{"formula": "Hg3AsS4Br", "sg": "P63mc", "xc": "r²SCAN", "a-axis length [Å]": 7.515, "unit cell dimension c [Å]": 9.617, "measured": "a = 7.437, c = 9.347 Å (single crystal, 293 K, single-crystal X-ray diffraction)"}
{"formula": "half-Heusler HfPdSn", "xc": "GGA-PBEsol", "E_form [eV per atom]": -0.75}
{"formula": "AuCl3", "sg": "P21/c", "xc": "HSEsol", "calculated smallest direct band-gap energy Eg,dir [eV]": 2.75}
{"formula": "Nb2AlC MAX phase", "xc": "GGA-PBE", "bulk modulus [GPa]": 174, "measured": "bulk modulus 165 GPa (sound velocities)"}
{"formula": "BaTi4O9", "sg": "Pmmn", "xc": "HSE06+D3", "calculated smallest direct band-gap energy Eg,dir [eV]": 4.81}
{"formula": "A15 Ti3Ir", "sg": "Pm-3n", "xc": "GGA-PBEsol", "mean atomic volume [Å3/atom]": 15.2, "measured": "volume 15.64 Å³/atom (diffraction)"}
{"formula": "RuO2", "sg": "P42/mnm", "xc": "HSEsol", "remark": "the highest of several in any direction", "LO phonon frequency at Γ [cm-1]": 807}
{"formula": "Mg7Si4O14(OH)2", "sg": "C2", "xc": "r²SCAN0", "calculated electronic band gap [eV]": 7.87}
{"formula": "B1 CsH", "xc": "revTPSS", "orientation-averaged shear modulus G [GPa]": 7.02, "isotropic modulus of elasticity E [GPa]": 16.8, "polycrystalline Poisson's ratio ν": 0.199, "C11 [GPa]": 23.0, "C12 [GPa]": 2.5, "C13 [GPa]": 2.5}
{"formula": "SnF4", "sg": "I4/mmm", "xc": "vdW-DF-cx", "a-axis length [Å]": 4.118, "unit cell dimension c [Å]": 8.129, "measured": "a = 4.048, c = 7.93 Å (SnF4 type)"}
{"formula": "CaMg2Bi2", "sg": "P-3m1", "xc": "r²SCAN", "E_form [eV per atom]": -0.71}
{"formula": "LaIr3", "sg": "R-3m", "xc": "revPBE+D3", "a-axis length [Å]": 5.336, "unit cell dimension c [Å]": 26.364, "measured": "a = 5.32, c = 26.34 Å (rhombohedral PuNi3 type, hexagonal setting, diffraction)"}
{"formula": "MgCu2-type ZrZn2", "xc": "BLYP", "magnetic moment per atom [μB per atom]": 0.26, "measured": "saturation moment per atom 0.05667 μB (quoted from earlier work)"}
{"formula": "CsCl-type TmZn", "xc": "r²SCAN+D4", "bulk modulus [GPa]": 74, "measured": "bulk modulus 70.7 GPa (300 K)"}
{"formula": "Ba2TbNbO6", "sg": "I4/m", "xc": "RPBE", "mean atomic volume [Å3/atom]": 15.9, "measured": "volume 15.19 Å³/atom (diffraction)"}
{"formula": "RbFeMo2O8", "sg": "P-3m1", "xc": "PBE0", "remark": "in its own antiferromagnetic order", "magnetic moment per atom [μB per atom]": 0.00}